{"compound": "Re1 S2 Ta1 Te2", "space_group": "#44", "system": "(010)-plane biaxial strain: -1.5%", "method": "r²SCAN", "a-axis length [Å]": 6.990, "cell parameter along the b axis [Å]": 7.721, "cell length c [Å]": 10.13, "density [g/cm3]": 8.338, "average nearest-neighbor distance [Å]": 2.503, "minimum first-shell distance around Ta [Å]": 2.353}
{"compound": "3C-aluminum nitride", "system": "+0.8% axial strain in the [111] direction", "method": "MEAM (force field)", "total energy per atom referenced to zero strain [meV per atom]": 0.539, "longitudinal stress in uniaxial tension (+) or compression (−) [GPa]": 2.091}
{"compound": "B1 lanthanum phosphide", "method": "GGA-PBEsol", "cell volume per atom [A^3/atom]": 26.7, "experiment": "volume 27.34 Å³/atom (diffraction)"}
{"compound": "YNbO4", "space_group": "P-4m2", "system": "at 5 GPa", "method": "vdW-DF", "reciprocal of the direction-averaged inverse hole effective mass [m_0]": 1.368}